DFT results

monoclinic InNbO4 (indium orthoniobate) (C2/m); r2SCAN; gap slope with pressure: 10.2 meV/GPa; calculated gap slope with log volume: -1.69 eV; calculated least direct gap slope with log volume: -3.25 eV; hydrostatic bulk modulus: 165 GPa [expt.: InNbO4 (wolframite, P2/c): bulk modulus = 179 GPa]
triclinic C4H10O (P1); r2SCAN+rVV10; gap slope with pressure: 241 meV/GPa; calculated gap slope with log volume: -2.66 eV; calculated least direct gap slope with log volume: -2.68 eV; hydrostatic bulk modulus: 11.1 GPa
cubic barium chromium niobium oxide Ba2CrNbO6 (Fm-3m); r2SCAN+U; gap slope with pressure: -22.1 meV/GPa; calculated gap slope with log volume: 3.76 eV; calculated least direct gap slope with log volume: 3.23 eV; log moment slope with log volume: 0.26; hydrostatic bulk modulus: 170 GPa
zircon-type scandium orthovanadate (I4_1/amd); r2SCAN; gap slope with pressure: 7.6 meV/GPa; calculated gap slope with log volume: -1.24 eV; calculated least direct gap slope with log volume: -1.24 eV; hydrostatic bulk modulus: 164 GPa [expt.: bulk modulus = 178 GPa (zircon, 300 K, high-pressure powder XRD)]
triclinic ordered GeSe0.75S0.25 (P-1); r2SCAN+rVV10; gap slope with pressure: -58.5 meV/GPa; calculated gap slope with log volume: 1.51 eV; calculated least direct gap slope with log volume: 1.51 eV; hydrostatic bulk modulus: 25.9 GPa
rhombohedral CsBO2 (caesium metaborate) (R-3c); r2SCAN; gap slope with pressure: 151 meV/GPa; calculated gap slope with log volume: -3.57 eV; hydrostatic bulk modulus: 23.6 GPa
CaAlH5 (P21/c); r2SCAN; gap slope with pressure: -35.0 meV/GPa; calculated gap slope with log volume: 1.62 eV; calculated least direct gap slope with log volume: 0.29 eV; hydrostatic bulk modulus: 46.2 GPa
orthorhombic Cd3(BO3)2 (cadmium orthoborate) (Pnnm); r2SCAN; gap slope with pressure: 29.3 meV/GPa; calculated gap slope with log volume: -3.71 eV; calculated least direct gap slope with log volume: -3.71 eV; hydrostatic bulk modulus: 127 GPa
cubic europium osmium hydride Eu2OsH6 (Fm-3m); r2SCAN; gap slope with pressure: -16.0 meV/GPa; calculated gap slope with log volume: 0.93 eV; calculated least direct gap slope with log volume: 0.84 eV; log moment slope with log volume: 0.02; hydrostatic bulk modulus: 58.2 GPa
monoclinic C5H5CuN6O (P2_1/c); r2SCAN+rVV10; gap slope with pressure: -30.3 meV/GPa; calculated gap slope with log volume: 0.53 eV; hydrostatic bulk modulus: 17.6 GPa
Na2TlSb (Fm-3m); r2SCAN+rVV10; gap slope with pressure: 8.3 meV/GPa; calculated gap slope with log volume: -0.24 eV; calculated least direct gap slope with log volume: 0.52 eV; hydrostatic bulk modulus: 29.3 GPa
monoclinic Ba2Ca3Bi4 intermetallic (P2_1/c); r2SCAN+rVV10; gap slope with pressure: -14.1 meV/GPa; calculated gap slope with log volume: 0.46 eV; calculated least direct gap slope with log volume: 2.27 eV; hydrostatic bulk modulus: 33.0 GPa
cubic yttrium vanadium fluoride YVF6 (Fm-3m); r2SCAN+U; gap slope with pressure: -12.8 meV/GPa; calculated gap slope with log volume: 1.19 eV; calculated least direct gap slope with log volume: 0.66 eV; log moment slope with log volume: 0.04; hydrostatic bulk modulus: 93.0 GPa
orthorhombic BeSiN2 (Pna21); r2SCAN; gap slope with pressure: -3.7 meV/GPa; calculated gap slope with log volume: 0.86 eV; calculated least direct gap slope with log volume: 0.69 eV; hydrostatic bulk modulus: 236 GPa
rhombohedral strontium calcium titanium sulfide Sr3Ca3TiS8 (R-3m); r2SCAN+rVV10; gap slope with pressure: -11.7 meV/GPa; calculated gap slope with log volume: 0.64 eV; calculated least direct gap slope with log volume: 0.64 eV; hydrostatic bulk modulus: 54.6 GPa
monoclinic barium indium selenide Ba3In2Se6 (C2/c); r2SCAN+rVV10; gap slope with pressure: 20.8 meV/GPa; calculated gap slope with log volume: -0.64 eV; calculated least direct gap slope with log volume: -0.64 eV; hydrostatic bulk modulus: 30.9 GPa